Ba2In2Se5 (Pbca): calculated and measured properties

Volume: calculated: DFT-r2SCAN 31.59 Å³/atom; DFT-PBE 32.28 Å³/atom; HSEsol 30.2 Å³/atom; DFT (LDA) 28.9 Å³/atom; vdW-DF-cx 30.08 Å³/atom; BLYP 34.94 Å³/atom; PBE+D3 30.4 Å³/atom; MS2 31.2 Å³/atom; SCAN 31.41 Å³/atom; optB88-vdW 31.28 Å³/atom; DFT-HSE06 31.69 Å³/atom; DFT-PBEsol 30.06 Å³/atom; PBE0 31.62 Å³/atom; r²SCAN+rVV10 30.72 Å³/atom | lab: 30.57 Å³/atom (diffraction)